First-principles data

GFN1-xTB (tight binding) predicts that InAl5P2As4 [#156] (at 0.5 GPa) has a volume of 22 Å³/atom.
rVV10 gives C21H12OTe2 [#13] (remark: doubtful: the cells may differ in a second way, such as a distortion that only some of them made, so their differences needn't come from the stated change) a volume of 11 Å³/atom.
DFT (r2SCAN) gives AgZn2GaO4 [Ama2] a volume of 13 Å³/atom.
DFT (PBEsol) gives BN [#160] a volume of 6 Å³/atom. Experimentally, BN (F-43m) has a volume of 5.91 Å³/atom (diffraction).
r2SCAN+D3(BJ) gives C8H6N2O2Te4 [#2] (at 1.5 GPa) a volume of 13 Å³/atom.
rVV10 gives CS2 [#136] (at 1.5 GPa) a volume of 23 Å³/atom.
DFT (r2SCAN) predicts that BaCu2O4 [#88] has a volume of 13 Å³/atom.
DFT (PBEsol) gives alpha-Zn3P2 [P42/nmc] a volume of 18 Å³/atom. In experiments on it, the volume is 18.59 Å³/atom (diffraction).
WC gives Co3Ga [#225] a volume of 11 Å³/atom.
r2SCAN+SOC gives UReB3 [P63/mmc] (+3.6% biaxial strain in the (0001) plane) a volume of 12 Å³/atom. In the lab, unstrained UReB3 (P63/mmc) shows a volume of 11.40 Å³/atom (diffraction).
PET-OMat-S (machine-learned potential) gives Y3SiN [#63] (-1% biaxial strain in the (001) plane) a volume of 21 Å³/atom.
r2SCAN+D3(BJ) gives C6H6O7 [#19] a volume of 9 Å³/atom. In experiments on it, the volume is 9.64 Å³/atom (292 K, diffraction).
DFT (r2SCAN) predicts that CaAu2Sn7 [#139] (+0.75% uniaxial strain along [001]) has a volume of 26 Å³/atom.
r2SCAN+D4 predicts that Se [#166] (at 8 GPa) has a volume of 22 Å³/atom. When Se (P21/c) at ambient pressure is measured, the volume is 28.47 Å³/atom (173 K, diffraction).
r2SCAN+rVV10 predicts that Hf2ZrSe5Te [#156] has a volume of 26 Å³/atom.
PET-OMAD-S (machine-learned potential) predicts that WSb2 [Pnnm] has a volume of 23 Å³/atom.
DFT (r2SCAN) predicts that HfCo5 [F-43m] has a volume of 12 Å³/atom.
PET-MAD-S 1.6 (machine-learned potential) predicts that MgPb3S3Se [#160] (+4.5% biaxial strain in the (0001) plane) has a volume of 26 Å³/atom.
PET-OMat-S (machine-learned potential) gives CuGe2SeTe2 [#44] a volume of 26 Å³/atom.
PET-OMAD-S+D3(BJ) (machine-learned potential) predicts that SrCaMgPAs [Cmc21] (+1.2% biaxial strain in the (100) plane) has a volume of 24 Å³/atom.
r2SCAN+SOC predicts that Y2Pt2In [#127] (-1.5% biaxial strain in the (001) plane) has a volume of 22 Å³/atom.
hybrid DFT (HSE06) predicts that In5SiS4 [#87] (remark: doubtful: this method may have relaxed the cell to another structure than the given one) has a volume of 22 Å³/atom.
DFT (r2SCAN) predicts that YZn3Al2 [#65] has a volume of 17 Å³/atom.
rVV10 predicts that C6H11NSe5 [#1] (at 4 GPa) has a volume of 11 Å³/atom.